ordered Hf0.4Zr0.2Ti0.4N [R3m] / LDA / volume: 10.4 Å³ per atom
Mn2CuCoGe2 [P-6m2] / MACE-MPA-0 (machine-learned potential) / volume: 13.2 Å³ per atom
ordered Mg0.5Zn0.5F2 [P-421m], +2% biaxial strain in the (001) plane / SevenNet-0+D3(BJ) (machine-learned potential) / volume: 11.8 Å³ per atom
Ni2Au2In3Sn3 [P3m1], -0.8% biaxial strain in the (10-10) plane / GGA-PBEsol / volume: 20.4 Å³ per atom
ordered In0.5Ga0.25Al0.25P [Fmm2] / vdW-DF / volume: 24.8 Å³ per atom
ordered K0.5Rb0.5SnI3 [P4/mmm] / GGA-PBEsol / volume: 46.4 Å³ per atom
ordered InSb0.5As0.5 [P-4m2], -1.5% uniaxial strain along [001] / GGA-PBE / volume: 32.8 Å³ per atom
half-Heusler TaFeSb, -3% uniaxial strain along [110] / CHGNet 0.3.0 (machine-learned potential) / volume: 17.9 Å³ per atom
Sn5Ge [Cm], +2.4% biaxial strain in the (010) plane / GGA-PBEsol / volume: 33.6 Å³ per atom
AuAsP2O7 [C2] / GGA-PBEsol / volume: 12.7 Å³ per atom
A15 Nb3Rh / GGA-PBE / volume: 17.2 Å³ per atom; vs expt.: volume = 16.73 Å³/atom (diffraction)
ordered PbS0.5Se0.5 [P3m1] / SevenNet-0 (machine-learned potential) / volume: 29.0 Å³ per atom
cristobalite-type boron orthophosphate / GGA-PBEsol / volume: 10.2 Å³ per atom; vs expt.: volume = 10.38 Å³/atom (diffraction)
Ga3Al3As5Sb [P3m1], +2% biaxial strain in the (0001) plane / r²SCAN / volume: 24.5 Å³ per atom
Ga2CS [P3m1], +2% biaxial strain in the (0001) plane / PET-OMAD-S (machine-learned potential) / volume: 16.3 Å³ per atom
HfCr3N4 [Cmmm] / MACE-MPA-0 (machine-learned potential) / volume: 9.5 Å³ per atom